Simulation summary

| Formula | Symmetry | Case | measured | Theory | Computed minimum direct band gap [eV] |
|---|---|---|---|---|---|
| 33R-silicon carbide | - | +3% equibiaxial strain in (0001), other strain components zero | unstrained SiC (3C, F-43m): smallest direct gap = 6.0 eV (298 K) | HSE06 | 4.030 |
| AlGaN2 | R3m | +1% (10-10) biaxial strain | - | optB88-vdW | 2.482 |
| PbS4Zn3 | P-43m | using the HgZn3S4 cell parameters | - | HSE06 | 2.414 |
| 4H-tin disulfide | P63mc | +1% (0001) biaxial strain | unstrained SnS2 (P-3m1): smallest direct gap = 2.88 eV (optical measurement) | LDA | 1.350 |